Simulation summary

LAK run on L12 VPd₃, +2.25% uniaxial strain along [111], other dimensions held (remark: not the ground state) finished: average DOS within approximately ±0.2 eV of the Fermi level = 1.246 states/eV per atom, Fermi velocity averaged over the Fermi surface = 2.549 10⁵ m/s, DOS spin polarization near E_F = 75.78 %, maximum spin magnetic moment on a single atom = 1.867 μ_B
PBEsol run on PdPtNi2Ge2 (space group P4mm) finished: average DOS within approximately ±0.2 eV of the Fermi level = 0.192 states/eV per atom, G_H = 51.16 GPa, E_VRH = 141.3 GPa, c11 = 242.3 GPa, c12 = 177.6 GPa, c13 = 155.8 GPa
HSE06 run on TaPt2 (space group Immm) finished: average DOS within approximately ±0.2 eV of the Fermi level = 0.419 states/eV per atom, Fermi velocity averaged over the Fermi surface = 7.422 10⁵ m/s
LAK run on La₃AlO (space group Pm-3m), +3.38% shear strain between [110] and [001] finished: average DOS within approximately ±0.2 eV of the Fermi level = 0.587 states/eV per atom, strain energy = 3.495 meV/atom, tangential stress = 1.259 GPa
HSE06 run on ScCo2Sn (space group Fm-3m) finished: average DOS within approximately ±0.2 eV of the Fermi level = 0.494 states/eV per atom, DOS spin polarization near E_F = -56.35 %, maximum spin magnetic moment on a single atom = 1.797 μ_B; vs expt.: ordered moment = 0.55 μB (for Co, magnetization at 5 K)
WC run on ScSbTe (space group P4/nmm) finished: average DOS within approximately ±0.2 eV of the Fermi level = 0.515 states/eV per atom
HISS run on AgRu2 (space group I4/mcm) finished: average DOS within approximately ±0.2 eV of the Fermi level = 0.536 states/eV per atom
HSE06 run on WPtCu (space group P4/nmm) finished: average DOS within approximately ±0.2 eV of the Fermi level = 0.333 states/eV per atom
r2SCAN run on Ni₂GaSi (space group P6₃/mmc), on the lattice of Ni2GaAl finished: average DOS within approximately ±0.2 eV of the Fermi level = 0.295 states/eV per atom
r²SCAN+rVV10 run on Sn2PbSi (space group R3m), on the lattice of Sn2GeSi finished: average DOS within approximately ±0.2 eV of the Fermi level = 0.176 states/eV per atom
PBEsol run on Y₂ZrScP₂ (space group Immm), +0.8% biaxial strain in the (001) plane finished: average DOS within approximately ±0.2 eV of the Fermi level = 1.090 states/eV per atom, strain energy = 1.579 meV/atom, average in-plane stress (tensile positive) = 1.484 GPa
PBEsol run on Mn₂CoGe (space group F-43m), -3% biaxial strain in the (001) plane, other dimensions held finished: average DOS within approximately ±0.2 eV of the Fermi level = 0.777 states/eV per atom, Fermi velocity averaged over the Fermi surface = 1.309 10⁵ m/s, DOS spin polarization near E_F = 96.32 %, maximum spin magnetic moment on a single atom = 2.462 μ_B, strain energy = 31.99 meV/atom, average in-plane stress (tensile positive) = -16.45 GPa
r²SCAN+D3(BJ) run on Mg₅InSi (space group P4/mmm) (remark: doubtful: the k-mesh, or the interpolation on it, may be too coarse) finished: average DOS within approximately ±0.2 eV of the Fermi level = 0.299 states/eV per atom
PBEsol+SOC run on Ge₂SSe₂Te (space group P3m1) finished: average DOS within approximately ±0.2 eV of the Fermi level = 0.418 states/eV per atom
LDA run on BaCaZn (space group I4mm) finished: average DOS within approximately ±0.2 eV of the Fermi level = 0.965 states/eV per atom, Fermi velocity averaged over the Fermi surface = 3.731 10⁵ m/s
HISS run on Ga₅N₃Sb₂ (space group R3m) finished: average DOS within approximately ±0.2 eV of the Fermi level = 0.156 states/eV per atom